Calculated properties

Compound	Space group	System	Functional	Remark	Result	expt.
BaSbSi	P-6m2, no. 187	same cell size and shape as BaGeSi	hybrid DFT (HSE06)	-	calculated energy band gap 0.00 eV	-
NaBaSF	P4/nmm, no. 129	-	TM	-	volume per atom 22.1 A^3/atom	-
BiIn2SbTe6	Cm, no. 8	-	r2SCAN+D3(BJ)	without LO-TO splitting	highest-frequency Γ mode without LO–TO splitting 169 1/cm	-
KRb2Nb3O9	P3m1	-	DFT-PBEsol	-	electron band mass 0.79 m_e	-
SrCaS2	R-3m	-	DFT-PBEsol	-	B_0 57 GPa	-
Mg6NiPtPd4 intermetallic	I4/mmm, no. 139	+1.6% [001] uniaxial strain	MACE-MPA-0 (machine-learned potential)	doubtful: it relaxed to a cell whose proportions differ from the given one's by over 8%	lowest zone-centre optic mode frequency (negative when imaginary) 74.21 1/cm	-
MgAuZn2 intermetallic	I4/mmm, no. 139	-	DFT-PBEsol	-	bulk resistivity × MFP, directional mean 13.01 10⁻¹⁶ Ω m²; basal-plane ρλ 11.91 10⁻¹⁶ Ω m²; c-axis resistivity scaling figure of merit (ρ_0λ) 15.97 10⁻¹⁶ Ω m²; Poisson's ratio (Hill) 0.337; longitudinal acoustic velocity (polycrystalline average) 3.897 km/s; polycrystalline transverse sound velocity 1.935 km/s	-
cobalt indium nitride Co3InN	Pm-3m, no. 221	-	M06-SX	-	calculated energy band gap 0.00 eV	-
strontium lead oxide SrPbO2	P4mm, no. 99	-	hybrid DFT (HSE06)	doubtful: it includes the strain energy of another functional's geometry	PbO–SrO mixing energy (P4/nmm endmembers as reference) 5.862 meV atom⁻¹	-
rock-salt lead telluride	-	+2.25% axial strain along [110] at fixed cross-section	DFT-PBEsol	without LO-TO splitting	highest-frequency Γ mode without LO–TO splitting 44 1/cm	unstrained PbTe (Fm-3m): highest zone-centre phonon 31.69 cm⁻¹ (300 K, zone-centre TO phonon)
chalcopyrite CuGaS2	I-42d	-	DFT (r2SCAN)	-	lowest zone-centre optic mode frequency (negative when imaginary) 83.64 1/cm	-
lanthanum cobalt iridium germanide La4Co3IrGe4	I-42m, no. 121	-	DFT (r2SCAN)	-	density ρ 7.916 g/cm^3; average nearest-neighbour interatomic distance 2.634 Å; lattice parameter along the a axis 6.013 Å; lattice parameter c 14.10 Å; average distance from Co to its 4 nearest neighbors 2.450 Å; average distance from Ir to its 4 nearest neighbors 2.537 Å	-
inverse perovskite Ca3SnO	-	-	DFT (r2SCAN)	-	E_f -1.81 eV per atom	-
ordered Sn0.5Ge0.5N	P63/mmc, no. 194	-	PET-OMat-S (machine-learned potential)	-	volume per atom 14.1 A^3/atom	-
ordered Ga0.5In0.5As0.5Sb0.5	P3m1, no. 156	+0.75% (11-20) biaxial strain	DFT-PBEsol	-	volume per atom 28.7 A^3/atom	-
Ga5N4P	Imm2, no. 44	-	GFN1-xTB (tight binding)	without LO-TO splitting	highest-frequency Γ mode without LO–TO splitting 470 1/cm	-